First-principles data

Rb2PdBr4 (space group P4/mmm) | PET-OMat-S (machine-learned potential) (remark: without LO-TO splitting) | highest zone-center phonon frequency: 237 cm⁻¹
HgPbS2 (space group P3m1, #156) | PET-OMat-S (machine-learned potential) (remark: without LO-TO splitting) | highest zone-center phonon frequency: 242 cm⁻¹
CsCl-type AlRu, -0.75% biaxial strain in the (111) plane | GGA-PBEsol (remark: without LO-TO splitting) | highest zone-center phonon frequency: 335 cm⁻¹
TaBa2ScO6 (space group P4/mmm, #123) | SevenNet-0 (machine-learned potential) (remark: without LO-TO splitting) | highest zone-center phonon frequency: 742 cm⁻¹
BiCuPI (space group R3m, #160) | DFT-LDA (remark: without LO-TO splitting) | highest zone-center phonon frequency: 290 cm⁻¹
Y3Na3Se5S (space group Cm, #8), at 4 GPa | GGA-PBEsol (remark: without LO-TO splitting) | highest zone-center phonon frequency: 258 cm⁻¹
MoSeTe (space group P-6m2, #187), +2% biaxial strain in the (0001) plane | DFT-LDA (remark: without LO-TO splitting) | highest zone-center phonon frequency: 327 cm⁻¹
ordered In0.6Al0.4P (space group Imm2, #44) | GGA-PBEsol (remark: without LO-TO splitting) | highest zone-center phonon frequency: 424 cm⁻¹
Al4Cu2Co3Ti3 (space group C222, #21) | MACE-MPA-0 (machine-learned potential) (remark: without LO-TO splitting) | highest zone-center phonon frequency: 421 cm⁻¹
AlSc2InN4 (space group I4/mmm) | MACE-MPA-0 (machine-learned potential) (remark: without LO-TO splitting) | highest zone-center phonon frequency: 530 cm⁻¹
AuPt (space group P4/mmm, #123), +0.5% biaxial strain in the (110) plane | EAM (force field) (remark: without LO-TO splitting) | highest zone-center phonon frequency: 139 cm⁻¹
h-BN, -1% biaxial strain in the (0001) plane | GFN1-xTB (tight binding) (remark: without LO-TO splitting) | highest zone-center phonon frequency: 1316 cm⁻¹ [observed: unstrained BN (hexagonal, AA' stacking, P63/mmc): highest zone-centre phonon = 1367 cm⁻¹ (infrared spectroscopy)]
ordered Hf0.5Zr0.5N (space group P4/mmm, #123), +0.8% biaxial strain in the (001) plane | GGA-PBEsol (remark: without LO-TO splitting) | highest zone-center phonon frequency: 533 cm⁻¹
W3TaS8 (space group Imm2, #44) | GFN1-xTB (tight binding) (remark: without LO-TO splitting) | highest zone-center phonon frequency: 446 cm⁻¹
BiLi (space group P4/mmm, #123), +2.4% uniaxial strain along [100] | r²SCAN (remark: doubtful: the k-mesh, or the interpolation on it, may be too coarse; without LO-TO splitting) | highest zone-center phonon frequency: 245 cm⁻¹
AlB2-type ZrB2 | GGA-PBEsol (remark: without LO-TO splitting) | highest zone-center phonon frequency: 784 cm⁻¹